Computed values

- CsAgMoS4 [I-4]: HSE06 computed VBM–CBM gap 2.3 eV
- monoclinic Sc2B3N5 [#4]: r²SCAN computed VBM–CBM gap 1.3 eV
- orthorhombic FeZrSi [#62], treated as non-magnetic: r²SCAN computed VBM–CBM gap 0.0 eV
- orthorhombic Al4NiCe [#63]: r²SCAN computed VBM–CBM gap 0.0 eV; vs expt.: band gap 0 eV (a metal, no gap)
- tetragonal Al2La2SrSiO9 [#139]: HSE06 computed VBM–CBM gap 5.4 eV
- triclinic NbGe5 [#2]: r²SCAN computed VBM–CBM gap 0.0 eV
- tetragonal Ti2In3N5 [#139]: r²SCAN computed VBM–CBM gap 0.0 eV
- rhombohedral BaCN2 [#167]: r2SCAN+rVV10 computed VBM–CBM gap 2.3 eV
- cubic AuRb [#221]: r²SCAN computed VBM–CBM gap 0.5 eV
- tetragonal Zn2SiSe4 [#82]: HSE06 computed VBM–CBM gap 2.8 eV
- hexagonal Cu3YSb3 [#176]: r2SCAN+rVV10 computed VBM–CBM gap 0.0 eV
- monoclinic Zr3P6O17F8 [#11]: HSE06 computed VBM–CBM gap 6.1 eV
- hexagonal WHf6Sb2 [#189]: r²SCAN computed VBM–CBM gap 0.0 eV
- perovskite NiNaF3: r²SCAN computed VBM–CBM gap 3.3 eV
- tetragonal Nb11Cr2O8 [#139]: PBEsol computed VBM–CBM gap 0.0 eV
- monoclinic Fe8Mn3O16 [#3]: r2SCAN+U computed VBM–CBM gap 0.6 eV